DFT results

rVV10 predicts that monoclinic TaNb3C2Se4 in Cm, monoclinic has a volume of 17.9 Å³ per atom.
WC predicts that orthorhombic Ca3Fe2O5 in Immm, orthorhombic (remark: doubtful: it includes the strain energy of another functional's geometry) has a formation enthalpy of -2.44 eV per atom.
DFT-r2SCAN predicts that tetragonal Cu2STe in P-4m2, tetragonal has a N(E) within ~0.2 eV of EF of 0.583 states/eV per atom and an average Fermi velocity of 4.939 10⁵ m/s.
MACE-MPA-0 (machine-learned potential) predicts that triclinic Na2AlGaS3Te in P1, triclinic has an elastic Debye temperature θD of 224.4 K.
DFT-r2SCAN gives tetragonal Ir5Cu in P4/mmm, tetragonal a basal-plane resistivity due to electron-phonon scattering at 300 K of 7.861 micro-ohm cm, a c-axis ρe-ph at 300 K of 10.77 micro-ohm cm, a λe-ph of 0.385 and an electronic mean free path at T = 300 K of 6.976 nm.
DFT-PBEsol predicts that MnNiGa in I4mm has a B0 of 156 GPa. Measurements on MnNiGa (hexagonal, low-pressure, P63/mmc) find a bulk modulus of 93.7 GPa (300 K, synchrotron powder XRD in diamond anvil cell).
r2SCAN+D3(BJ) gives monoclinic Ti6Al3CN2 in Cm, monoclinic a N(E) within ~0.4 eV of EF of 0.437 states/eV per atom and an excess enthalpy over a mechanical mixture of R3m Ti2AlN and R3m Ti2AlC of -9.565 meV atom⁻¹.
DFT-PBEsol gives hexagonal Ba3La in P-6m2, hexagonal a D_calc of 4.652 g cm⁻³, an average nearest-neighbor distance ⟨dNN⟩ of 3.947 Å, a unit-cell parameter a of 4.120 Å, a c lattice constant of 13.38 Å and an average distance from the La site to its 12 nearest neighbors of 4.005 Å.